Computed values

Within r2SCAN, theta-Fe4Al13 (C2/m) is found to have a V/N of 14.1 Å³ per atom.
Li2CdGeS4 (Pmn21) was studied in BLYP, where its V/N equals 22.9 Å³ per atom. Measurements on it find a volume of 21.10 Å³/atom (296 K, diffraction).
C14 Laves phase NbFe2 was studied in revTPSS, where its V/N equals 12.7 Å³ per atom.
alunite (KAl3(SO4)2(OH)6) was studied in r2SCAN, where its V/N equals 9.4 Å³ per atom. Measurements on KAl3(SO4)2(OH)6 (R-3m) find a volume of 9.42 Å³/atom (diffraction).
tetragonal Cr5B3 (I4/mcm, tetragonal) was studied in r2SCAN, where its V/N equals 9.0 Å³ per atom. Experiment gives it a volume of 9.91 Å³/atom (diffraction).
Within HSEsol, α-Sn (Fd-3m) is found to have a V/N of 34.1 Å³ per atom. When it is measured, the volume is 34.19 Å³/atom (diffraction).
cobalt triantimonide skutterudite was studied in PBE, where its V/N equals 23.7 Å³ per atom. In the lab, it shows a volume of 23.69 Å³/atom (diffraction).
LaAl (Cmcm) was studied in HSE06+D3, where its V/N equals 24.9 Å³ per atom.
Within BEEF-vdW, Ca3Ga3TaSi2O14 (P321) is found to have a V/N of 12.9 Å³ per atom. Experimentally, it has a volume of 12.35 Å³/atom (diffraction).
fluorite thorium dioxide was studied in vdW-DF3-opt2, where its V/N equals 14.6 Å³ per atom. Experimentally, it has a volume of 14.63 Å³/atom (diffraction).
Within r2SCAN, orthorhombic Fe3Al2Si4 (Cmcm, orthorhombic) is found to have a V/N of 12.2 Å³ per atom. As measured, it has a volume of 12.81 Å³/atom (293 K, diffraction).
Within BLYP, NaCl-type ytterbium phosphide is found to have a V/N of 23.6 Å³ per atom. Experiment gives YbP (Fm-3m) a volume of 21.39 Å³/atom (diffraction).
Within PBE, rhombohedral manganese phosphorus triselenide (MnPSe3) (R-3, rhombohedral) is found to have a V/N of 27.0 Å³ per atom.
Within revTPSS, DyVO4 (I41/amd) is found to have a V/N of 13.4 Å³ per atom. As measured, DyVO4 (I41/amd) has a volume of 13.34 Å³/atom (diffraction).
inverse spinel nickel ferrite (Imma, orthorhombic) was studied in PBE+D3 (remark: D3 may have made this false), where its V/N equals 10.2 Å³ per atom.
Within optB86b-vdW, cubic Ni2NbSn (Fm-3m, cubic) is found to have a V/N of 14.6 Å³ per atom. As measured, it has a volume of 14.74 Å³/atom (diffraction).